Calculated properties

| Formula | Symmetry | experiment | Functional | Remark | Result |
|---|---|---|---|---|---|
| yttrium ruthenate pyrochlore | - | ordered moment = 1.36 μB (cubic pyrochlore, for Ru, neutron powder diffraction) | r2SCAN meta-GGA | the magnetic order is undecided | largest atomic moment 1.18 μB; magnetisation 0.00 T |
| RuNbO4 | Cmmm | - | r2SCAN meta-GGA | the magnetic order is undecided | largest atomic moment 0.74 μB; magnetisation 0.21 T; size of the spin polarisation at Fermi level 68 %; lead of parallel spins over the best other order 3 meV per magnetic atom |
| NiTlCsF6 | No. 74 | - | r2SCAN+U | - | largest atomic moment 1.73 μB; magnetisation 0.00 T; lead of parallel spins over the best other order -22 meV per magnetic atom |
| Ni4Fe5 | No. 139 | - | r2SCAN meta-GGA | - | largest atomic moment 3.00 μB; magnetisation 1.95 T; size of the spin polarisation at Fermi level 32 %; lead of parallel spins over the best other order 103 meV per magnetic atom |
| TiScSb | No. 129 | - | r2SCAN meta-GGA | - | largest atomic moment 0.67 μB; magnetisation 0.00 T; size of the spin polarisation at Fermi level 0.00 %; lead of parallel spins over the best other order -17 meV per magnetic atom |
| AlBe2Os2 | No. 127 | - | r2SCAN meta-GGA | - | largest atomic moment 0.33 μB; magnetisation 0.00 T; size of the spin polarisation at Fermi level 0.00 %; lead of parallel spins over the best other order -11 meV per magnetic atom |
| Mn2Zr | No. 194 | - | r2SCAN meta-GGA | - | largest atomic moment 3.40 μB; magnetisation 0.00 T; size of the spin polarisation at Fermi level 0.00 %; lead of parallel spins over the best other order -150 meV per magnetic atom |
| Mn4RhS8 | C2/m | - | r2SCAN meta-GGA | - | largest atomic moment 3.63 μB; magnetisation 0.00 T; size of the spin polarisation at Fermi level 0.00 %; lead of parallel spins over the best other order -50 meV per magnetic atom |
| Co3ScC | No. 221 | - | r2SCAN meta-GGA | - | largest atomic moment 1.24 μB; magnetisation 0.66 T; size of the spin polarisation at Fermi level 28 %; lead of parallel spins over the best other order 20 meV per magnetic atom |
| Co7Ir | Fm-3m | - | r2SCAN meta-GGA | - | largest atomic moment 2.02 μB; magnetisation 1.80 T; size of the spin polarisation at Fermi level 50 %; lead of parallel spins over the best other order 138 meV per magnetic atom |
| double perovskite OsMgSr2O6 | - | - | HSE06 hybrid DFT | - | largest atomic moment 0.87 μB; magnetisation 0.00 T; lead of parallel spins over the best other order -20 meV per magnetic atom |
| Ni3Sc2 | No. 139 | - | r2SCAN meta-GGA | - | largest atomic moment 0.42 μB; magnetisation 0.00 T; size of the spin polarisation at Fermi level 0.00 %; lead of parallel spins over the best other order -7 meV per magnetic atom |
| Ga2Fe4Mn2C | No. 123 | - | r2SCAN meta-GGA | - | largest atomic moment 2.96 μB; magnetisation 1.77 T; size of the spin polarisation at Fermi level 27 %; lead of parallel spins over the best other order 24 meV per magnetic atom |
| La2Ni4ZnSi3 | P4mm | - | r2SCAN meta-GGA | the magnetic order is undecided | largest atomic moment 0.40 μB; magnetisation 0.06 T; size of the spin polarisation at Fermi level 13 %; lead of parallel spins over the best other order 0.0 meV per magnetic atom |
| NiUAs2 | No. 129 | - | r2SCAN meta-GGA | - | largest atomic moment 2.18 μB; magnetisation 0.00 T; size of the spin polarisation at Fermi level 0.00 %; lead of parallel spins over the best other order -12 meV per magnetic atom |
| NiTi4Sb2 | No. 140 | - | r2SCAN meta-GGA | - | largest atomic moment 0.50 μB; magnetisation 0.00 T; size of the spin polarisation at Fermi level 0.00 %; lead of parallel spins over the best other order -12 meV per magnetic atom |
| FeNa4O3 | No. 9 | - | r2SCAN+U | - | largest atomic moment 3.27 μB; magnetisation 0.00 T; lead of parallel spins over the best other order -7 meV per magnetic atom |
| manganese metagermanate ilmenite | - | ordered moment = 4.6 μB (for Mn, 4.2 K, time-of-flight neutron powder diffraction) | r2SCAN+U | - | largest atomic moment 4.16 μB; magnetisation 0.00 T; lead of parallel spins over the best other order -41 meV per magnetic atom |
| Co6Ta2B | No. 225 | - | r2SCAN meta-GGA | the magnetic order is undecided | largest atomic moment 0.59 μB; magnetisation 0.00 T; size of the spin polarisation at Fermi level 0.00 %; lead of parallel spins over the best other order -3 meV per magnetic atom |
| FeLaB | No. 129 | - | revTPSS | the magnetic order is undecided | largest atomic moment 0.77 μB; magnetisation 0.16 T; size of the spin polarisation at Fermi level 34 %; lead of parallel spins over the best other order 2 meV per magnetic atom |
| Nb2HfUC4 | No. 160 | - | r2SCAN meta-GGA | the magnetic order is undecided | largest atomic moment 1.16 μB; magnetisation 0.17 T; size of the spin polarisation at Fermi level 28 %; lead of parallel spins over the best other order 3 meV per magnetic atom |
| ZnCuRaF7 | No. 14 | - | r2SCAN+U | - | largest atomic moment 1.21 μB; magnetisation 0.00 T; lead of parallel spins over the best other order -1 meV per magnetic atom |
| Sn3Ti2 | No. 83 | - | r2SCAN meta-GGA | - | largest atomic moment 0.61 μB; magnetisation 0.00 T; size of the spin polarisation at Fermi level 0.00 %; lead of parallel spins over the best other order -8 meV per magnetic atom |
| Al2IrO6 | P42/mnm | - | r2SCAN meta-GGA | - | largest atomic moment 0.34 μB; magnetisation 0.00 T; lead of parallel spins over the best other order -13 meV per magnetic atom |